compound & symmetry & system & functional & result & observed \\
\hline
Th2Ag2TlPb & P3m1 & - & GGA-PBEsol & ω_log 8.1 meV; intrinsic London penetration depth 94 nm; clean-limit coherence length 2215 nm; λ × mean-squared phonon energy 33 meV² & - \\
BeCrO4 & P3_121 & - & TASK & calculated Eg^dir − Eg (TASK) 0.05 eV & - \\
KTcO3 & Pm-3m & wavelength: 633, thickness: 20 & PBEsol, for the best-conducting or the mean polarisation & energy of the lowest-lying plasmon mode for the most conducting or the mean polarization 2.07 eV & - \\
c-BN & - & temperature: 300 & r²SCAN & lattice thermal conductivity along [001] at room temperature obtained by solving the BTE with r2SCAN force constants 850.32 W/m-K & thermal conductivity 760 W/(m K) (300 K) \\
cubic perovskite CsCaCl3 & Pm-3m & - & r²SCAN+rVV10 & mass density 3.00 g cm⁻³; formation energy with respect to competing phases -19 meV/atom; cohesive energy per atom 4.08 eV atom⁻¹ & density 2.9 g/cm³ \\
La2PdSn4 & Amm2 & - & r²SCAN & minimum over directions of the r2SCAN phonon-limited resistivity ρ at room temperature 36.07 μΩ·cm & - \\
GaRhO3 & C2/m & - & r²SCAN & total magnetic moment per atom 0.00 μB per atom & - \\
CsGaSbBr7 & Cm & - & at 0 K, r²SCAN & max. clamped EO coefficient rij 8.44 pm/V; maximum n³r (clamped) 44.6 pm/V; max. n³r^S/ε (ε parallel to the field) 6.38 pm/V & - \\
Ba2ThTiO6 & R-3 & - & r²SCAN & total magnetic moment per atom 0.00 μB per atom & - \\
RbIn4 & I4/mmm & - & r²SCAN & ΔHf -0.24 eV atom⁻¹ & - \\
Tl2SnCl6 & Fm-3m & temperature: 600, doping: 21 & a relaxation time of 10 fs in r²SCAN & peak thermoelectric power factor (PF) for electrons at 600 K with a constant relaxation time of 10 fs 7.3 μW/(cm K²); power factor S²σ at optimal hole doping at 600 K for a relaxation time of 10 fs 67.0 μW/(cm K²) & - \\
ReOsB4 & P-6m2 & - & r²SCAN & mass density 12.87 g cm⁻³; formation energy with respect to competing phases -25 meV/atom; cohesive energy per atom 7.11 eV atom⁻¹; density of states at the Fermi energy 0.14 per eV per atom & - \\
Sm2CuCoO6 & R-3 & - & r²SCAN & average volume per atom 10.8 Å³/atom & - \\
cotunnite-type PbBr2 & - & - & HSE & calculated Eg 3.55 eV & band gap 4.23 eV (from exciton spectrum) \\
Cs2SnAs2 & Ibam & - & r²SCAN+rVV10 & average volume per atom 39.3 Å³/atom & volume 39.40 Å³/atom (diffraction) \\
AgBiBr4 & Imma & - & HSE & calculated Eg 2.43 eV & - \\